{"formula": "triclinic As2SO2", "sg": "P1, No. 1", "case": "P1 order with 67% unlike pairs", "xc": "HSE06+D3", "volume [Å3/atom]": 21.0}
{"formula": "CsCl-type RhTi", "experimental value": "RhTi (P4/mmm): volume = 14.60 Å³/atom (diffraction)", "xc": "TM", "volume [Å3/atom]": 14.7}
{"formula": "monoclinic ordered Ge2.5Si2.5C", "sg": "Cm, No. 8", "case": "+0.8% uniaxial strain along [010]", "xc": "DFT (r2SCAN)", "volume [Å3/atom]": 17.7}
{"formula": "monoclinic ordered WS0.75Se1.25", "sg": "Pm, No. 6", "case": "+0.8% biaxial strain in the (001) plane", "xc": "GFN1-xTB (tight binding)", "remark": "doubtful: it relaxed to a cell whose proportions differ from the given one's by over 8%", "volume [Å3/atom]": 18.3}
{"formula": "CuCd2GaS4", "sg": "I-42m", "case": "-1.5% uniaxial strain along [001]", "xc": "MACE-MPA-0 (machine-learned potential)", "volume [Å3/atom]": 22.5}
{"formula": "tetragonal ordered In0.2Al0.8P0.4As0.6", "sg": "I-4m2, No. 119", "xc": "DFT (r2SCAN)", "volume [Å3/atom]": 22.9}
{"formula": "Cr2AgN", "sg": "Pmmn", "xc": "DFT-PBEsol", "remark": "not the ground state", "volume [Å3/atom]": 11.7}
{"formula": "orthorhombic ordered Zr0.75Ti0.25Se", "sg": "Fdd2, No. 43", "case": "-1.6% biaxial strain in the (100) plane", "xc": "DFT-PBEsol", "volume [Å3/atom]": 18.4}
{"formula": "AgGaGeSe4", "sg": "I-4", "xc": "DFT (r2SCAN)", "volume [Å3/atom]": 25.5}
{"formula": "In2GaAl2Sb5", "sg": "I-4m2", "xc": "DFT-PBEsol", "volume [Å3/atom]": 31.2}
{"formula": "orthorhombic B4NAsSb2", "sg": "Amm2, No. 38", "xc": "DFT (r2SCAN)", "volume [Å3/atom]": 13.9}
{"formula": "tetragonal ScMnNS", "sg": "P4/mmm, No. 123", "xc": "DFT (r2SCAN)", "volume [Å3/atom]": 14.1}
{"formula": "In3AlP2Sb2", "sg": "P3m1", "case": "+1% biaxial strain in the (10-10) plane", "xc": "DFT-PBEsol", "volume [Å3/atom]": 28.7}
{"formula": "orthorhombic BaPbZr2O6", "sg": "Amm2, No. 38", "xc": "MACE-MPA-0 (machine-learned potential)", "volume [Å3/atom]": 15.3}
{"formula": "2H-aluminum monophosphide", "case": "-0.75% biaxial strain in the (0001) plane", "xc": "GFN1-xTB (tight binding)", "volume [Å3/atom]": 21.3}
{"formula": "tetragonal PbGe4SiN8", "sg": "I-4, No. 82", "case": "+0.8% uniaxial strain along [001]", "xc": "DFT (r2SCAN)", "volume [Å3/atom]": 11.9}
{"formula": "Ga4AlAs3Sb2", "sg": "Imm2", "case": "at 0.5 GPa", "xc": "DFT-PBEsol", "volume [Å3/atom]": 24.8}
{"formula": "LaMnSiN", "sg": "P4/nmm", "case": "spins alternating (001) planes", "xc": "DFT (r2SCAN)", "volume [Å3/atom]": 15.9}
{"formula": "LiNaPb2Cl6", "sg": "R3", "case": "R3 order with 25% unlike pairs", "xc": "PET-OMAD-S (machine-learned potential)", "volume [Å3/atom]": 26.7}
{"formula": "monoclinic ScFeMo4", "sg": "C2/m, No. 12", "xc": "PET-OMat-S (machine-learned potential)", "volume [Å3/atom]": 15.8}
{"formula": "Sc2Ru3Co", "sg": "R-3m", "case": "-1% uniaxial strain along [0001]", "xc": "DFT (r2SCAN)", "volume [Å3/atom]": 15.5}
{"formula": "Ir3Co4Rh", "sg": "P4mm", "xc": "optPBE-vdW", "volume [Å3/atom]": 12.8}
{"formula": "trigonal CMn2", "sg": "P-3m1, No. 164", "xc": "AM05", "volume [Å3/atom]": 9.5}
{"formula": "orthorhombic Tl2Ni3Se4", "sg": "Fmmm, No. 69", "xc": "DFT-PBEsol", "volume [Å3/atom]": 20.9}
{"formula": "rhombohedral SnSi5", "sg": "R32, No. 155", "xc": "GFN1-xTB (tight binding)", "volume [Å3/atom]": 23.2}
{"formula": "orthorhombic WMoRuNi", "sg": "Pmm2, No. 25", "case": "-1.6% uniaxial strain along [010]", "xc": "DFT (r2SCAN)", "volume [Å3/atom]": 13.9}
{"formula": "Sn3Pb2Si3", "sg": "P3m1", "xc": "PBEsol+D3", "volume [Å3/atom]": 30.3}
{"formula": "Nb2O5", "sg": "Pmma", "experimental value": "Nb2O5 (C2/c): volume = 11.91 Å³/atom (diffraction)", "xc": "DFT (r2SCAN)", "volume [Å3/atom]": 12.5}
{"formula": "monoclinic Ga6NP3As2", "sg": "Pm, No. 6", "xc": "DFT-PBEsol", "volume [Å3/atom]": 19.2}
{"formula": "tetragonal Mg2AuInS4", "sg": "I-42m, No. 121", "case": "+3% biaxial strain in the (001) plane", "xc": "PET-MAD-S 1.6 (machine-learned potential)", "volume [Å3/atom]": 23.7}
{"formula": "rhombohedral RbK4CuAs2", "sg": "R-3m, No. 166", "xc": "DFT (r2SCAN)", "volume [Å3/atom]": 31.4}
{"formula": "orthorhombic Ca3YNP2", "sg": "Immm, No. 71", "case": "-0.75% uniaxial strain along [001]", "xc": "PET-OMat-S+D3(BJ) (machine-learned potential)", "volume [Å3/atom]": 21.5}